Computed values

Crystal	Symmetry	Method	Remark	Result	expt.
YCoGa	Pnma	r2SCAN meta-GGA	-	maximum magnetic moment on an individual atom 1.48 μB; μ$_{0M}$ 0.00 T; magnitude of the spin polarisation of the Fermi-level density of states 0.0 %; energy gain of the FM state over the most stable alternative spin configuration -90 meV per magnetic atom	-
Ag$_{2}$Cu$_{2}$O$_{3}$	I4$_{1}$/amd	r2SCAN meta-GGA	-	maximum magnetic moment on an individual atom 0.58 μB; μ$_{0M}$ 0.00 T; energy gain of the FM state over the most stable alternative spin configuration -43 meV per magnetic atom	-
ScNi$_{3}$	Pm$\bar{3}$m	r2SCAN meta-GGA	-	maximum magnetic moment on an individual atom 0.30 μB; μ$_{0M}$ 0.15 T; magnitude of the spin polarisation of the Fermi-level density of states 78 %; energy gain of the FM state over the most stable alternative spin configuration 19 meV per magnetic atom	-
MnCuSb	F-43m	r2SCAN meta-GGA	-	maximum magnetic moment on an individual atom 4.20 μB; μ$_{0M}$ 0.00 T; magnitude of the spin polarisation of the Fermi-level density of states 0.0 %; energy gain of the FM state over the most stable alternative spin configuration -46 meV per magnetic atom	ordered moment 3.9 μB (cubic half-Heusler, for Mn)
NpAs2	P4/nmm	r2SCAN meta-GGA	-	maximum magnetic moment on an individual atom 3.11 μB; μ$_{0M}$ 0.00 T; magnitude of the spin polarisation of the Fermi-level density of states 0.0 %; energy gain of the FM state over the most stable alternative spin configuration -14 meV per magnetic atom	ordered moment 1.45 μB (single crystal, for Np, ferromagnetic phase below 18 K, moments along c, neutron diffraction)
ZrFe$_{2}$Ge$_{2}$	I4/mmm	r2SCAN meta-GGA	the magnetic order is undecided	maximum magnetic moment on an individual atom 2.73 μB; μ$_{0M}$ 0.00 T; magnitude of the spin polarisation of the Fermi-level density of states 0.0 %; energy gain of the FM state over the most stable alternative spin configuration -4 meV per magnetic atom	-
GdLuAl$_{2}$O$_{6}$	Pmn2$_{1}$	r2SCAN meta-GGA	the magnetic order is undecided	maximum magnetic moment on an individual atom 6.85 μB; μ$_{0M}$ 0.80 T; energy gain of the FM state over the most stable alternative spin configuration 0.0 meV per magnetic atom	-
Bi2MnO6	P312	r2SCAN+U	-	maximum magnetic moment on an individual atom 2.63 μB; μ$_{0M}$ 0.00 T; energy gain of the FM state over the most stable alternative spin configuration -12 meV per magnetic atom	-
gadolinium nickel borocarbide	I4/mmm	r2SCAN meta-GGA	the magnetic order is undecided	maximum magnetic moment on an individual atom 6.93 μB; μ$_{0M}$ 1.30 T; magnitude of the spin polarisation of the Fermi-level density of states 6 %; energy gain of the FM state over the most stable alternative spin configuration 0.0 meV per magnetic atom	saturation moment per atom 1.2 μB (single crystal, in a saturating field, 1.5 K, extraction magnetometry)
Eu2Ir2Br	P-6m2	r2SCAN meta-GGA	the magnetic order is undecided	maximum magnetic moment on an individual atom 6.79 μB; μ$_{0M}$ 1.12 T; magnitude of the spin polarisation of the Fermi-level density of states 82 %	-
Sr$_{2}$InN	Pm	r2SCAN+rVV10	-	maximum magnetic moment on an individual atom 0.03 μB; μ$_{0M}$ 0.02 T; magnitude of the spin polarisation of the Fermi-level density of states 11 %	-
ZrTaTe$_{4}$	Cm	r2SCAN+rVV10	the magnetic order is undecided	maximum magnetic moment on an individual atom 0.43 μB; μ$_{0M}$ 0.07 T; magnitude of the spin polarisation of the Fermi-level density of states 55 %; energy gain of the FM state over the most stable alternative spin configuration 1 meV per magnetic atom	-
CuPt$_{7}$O$_{16}$	P$\bar{1}$	r2SCAN meta-GGA	-	maximum magnetic moment on an individual atom 0.85 μB; μ$_{0M}$ 0.13 T; magnitude of the spin polarisation of the Fermi-level density of states 58 %; energy gain of the FM state over the most stable alternative spin configuration 26 meV per magnetic atom	-
Eu$_{2}$CuAsF$_{2}$	R3m	r2SCAN meta-GGA	the magnetic order is undecided	maximum magnetic moment on an individual atom 6.69 μB; μ$_{0M}$ 1.44 T; magnitude of the spin polarisation of the Fermi-level density of states 98 %; energy gain of the FM state over the most stable alternative spin configuration 2 meV per magnetic atom	-
AgCdCr$_{2}$O$_{8}$	C2/m	r2SCAN+U	-	maximum magnetic moment on an individual atom 0.44 μB; μ$_{0M}$ 0.00 T; energy gain of the FM state over the most stable alternative spin configuration -6 meV per magnetic atom	-
CoTe	P63/mmc	r2SCAN meta-GGA	-	maximum magnetic moment on an individual atom 1.53 μB; μ$_{0M}$ 0.00 T; magnitude of the spin polarisation of the Fermi-level density of states 0.0 %; energy gain of the FM state over the most stable alternative spin configuration -10 meV per magnetic atom	-
NdMnPO	P4/nmm	r2SCAN meta-GGA	4f moments left out	maximum magnetic moment on an individual atom 3.67 μB; μ$_{0M}$ 0.00 T; energy gain of the FM state over the most stable alternative spin configuration -511 meV per magnetic atom	-
UCoSb$_{2}$	C2/m	r2SCAN meta-GGA	-	maximum magnetic moment on an individual atom 2.65 μB; magnitude of the spin polarisation of the Fermi-level density of states 1 %	-
Ba$_{2}$CuO$_{3}$	Immm	r2SCAN meta-GGA	-	maximum magnetic moment on an individual atom 0.41 μB; μ$_{0M}$ 0.00 T; energy gain of the FM state over the most stable alternative spin configuration -50 meV per magnetic atom	-
Li2Ni2O3	Pmmm	r2SCAN meta-GGA	-	maximum magnetic moment on an individual atom 1.55 μB; μ$_{0M}$ 0.00 T; energy gain of the FM state over the most stable alternative spin configuration -62 meV per magnetic atom	-
YZrGe	I4/mmm	r2SCAN+rVV10	-	maximum magnetic moment on an individual atom 0.18 μB; μ$_{0M}$ 0.11 T; magnitude of the spin polarisation of the Fermi-level density of states 8 %; energy gain of the FM state over the most stable alternative spin configuration 6 meV per magnetic atom	-
LuU2Zr2C5	R-3m	r2SCAN meta-GGA	-	maximum magnetic moment on an individual atom 0.90 μB; μ$_{0M}$ 0.00 T; magnitude of the spin polarisation of the Fermi-level density of states 0.0 %; energy gain of the FM state over the most stable alternative spin configuration -16 meV per magnetic atom	-
LuUO$_{4}$	P4/mmm	r2SCAN meta-GGA	the magnetic order is undecided	maximum magnetic moment on an individual atom 0.96 μB; μ$_{0M}$ 0.16 T; magnitude of the spin polarisation of the Fermi-level density of states 100 %; energy gain of the FM state over the most stable alternative spin configuration 0.0 meV per magnetic atom	-
tetragonal URh2B2C	No. 139	r2SCAN meta-GGA	the magnetic order is undecided	maximum magnetic moment on an individual atom 1.99 μB; μ$_{0M}$ 0.00 T; magnitude of the spin polarisation of the Fermi-level density of states 0.0 %; energy gain of the FM state over the most stable alternative spin configuration 0.0 meV per magnetic atom	-
LaEuAl$_{4}$	F$\bar{4}$3m	r2SCAN meta-GGA	the magnetic order is undecided	maximum magnetic moment on an individual atom 6.89 μB; μ$_{0M}$ 0.65 T; magnitude of the spin polarisation of the Fermi-level density of states 30 %; energy gain of the FM state over the most stable alternative spin configuration 3 meV per magnetic atom	-
Lu$_{3}$Pt	Pnma	r2SCAN meta-GGA	the magnetic order is undecided	maximum magnetic moment on an individual atom 0.03 μB; μ$_{0M}$ 0.03 T; magnitude of the spin polarisation of the Fermi-level density of states 8 %; energy gain of the FM state over the most stable alternative spin configuration 2 meV per magnetic atom	-
GdGaGe	P-6m2	r2SCAN meta-GGA	-	maximum magnetic moment on an individual atom 7.13 μB; μ$_{0M}$ 0.00 T; magnitude of the spin polarisation of the Fermi-level density of states 0.0 %; energy gain of the FM state over the most stable alternative spin configuration -25 meV per magnetic atom	-
LiNiF4	C2/m	r2SCAN+U	-	maximum magnetic moment on an individual atom 0.94 μB; μ$_{0M}$ 0.00 T; energy gain of the FM state over the most stable alternative spin configuration -4 meV per magnetic atom	-
Ce2In	P63/mmc	r2SCAN+rVV10	-	maximum magnetic moment on an individual atom 1.38 μB	-
cubic perovskite SrCrO3	Pm-3m	r2SCAN+U	-	maximum magnetic moment on an individual atom 1.72 μB; μ$_{0M}$ 0.00 T; magnitude of the spin polarisation of the Fermi-level density of states 0.0 %; energy gain of the FM state over the most stable alternative spin configuration -44 meV per magnetic atom	SrCrO3 (tetragonal perovskite, P4/mmm): ordered moment 0.8 μB (for Cr, minority tetragonal phase)
2H-tantalum disulfide	P6$_{3}$/mmc	r2SCAN+rVV10	-	maximum magnetic moment on an individual atom 0.32 μB; μ$_{0M}$ 0.00 T; energy gain of the FM state over the most stable alternative spin configuration -30 meV per magnetic atom	-
TiPt$_{5}$P	P4/mmm	r2SCAN meta-GGA	the magnetic order is undecided	maximum magnetic moment on an individual atom 0.28 μB; μ$_{0M}$ 0.00 T; magnitude of the spin polarisation of the Fermi-level density of states 0.0 %; energy gain of the FM state over the most stable alternative spin configuration -3 meV per magnetic atom	-